Simulation summary

formula, symmetry, case, method, remark, result, measured
half-Heusler TiCoAs, -, "neutral point defect V_{Ti}, 24-atom cell, from the pure elements", DFT (PBEsol), -, defect formation energy 4.27 eV, -
YScN2, "P4/mmm, tetragonal", -, DFT (PBE), -, polycrystalline shear modulus in the Voigt-Reuss-Hill approximation 132.1 GPa; Hill-averaged Young's modulus 316.1 GPa; elastic stiffness coefficient c11 350.7 GPa; elastic stiffness coefficient c12 78.20 GPa; elastic stiffness coefficient c13 89.92 GPa; elastic stiffness coefficient c33 344.9 GPa, -
TiNbB2, "Amm2, orthorhombic", "point defect Zr_{Nb}, 1 in 7", DFT (r2SCAN), -, substitution energy 0.63 eV, -
diyttrium carbide electride, "R-3m, rhombohedral", "(11-20)-oriented surface, 10.7 Å film", DFT (PBEsol), -, work function φ 2.77 eV, "Y2C (R-3m): work function 2.9 eV (polycrystal, photoelectron spectroscopy)"
NbSiC2, "R3m, rhombohedral", "(11-20)-oriented surface, 8.0 Å film", DFT (PBEsol), -, mean nearest-neighbor separation 1.901 Å; height difference between the highest and lowest nuclei in the film 6.490 Å; shortest interatomic distance d_min 1.810 Å, -
Nb3Co8, "C2/m, monoclinic", "(1 0 0)-oriented surface, 8.0 Å film", DFT (PBE), -, magnetic moment 0.53 μB per atom, -
CoNiGeSi, "Pmn2_1, orthorhombic", "point defect Ga_{Co}, 12.5% Ga", DFT (PBEsol), -, a-axis length 3.226 Å; lattice parameter b 5.340 Å; c-axis length 5.796 Å; average distance from the impurity site to the 10 nearest atoms 2.603 Å; relative variation of the volume per atom 2.124 %, -
orthorhombic ruthenium ditelluride, -, "(1 0 0)-oriented surface, 10.7 Å film", DFT (PBEsol), doubtful: it includes the strain energy of another functional's geometry, γ_surf 1.54 J/m2, -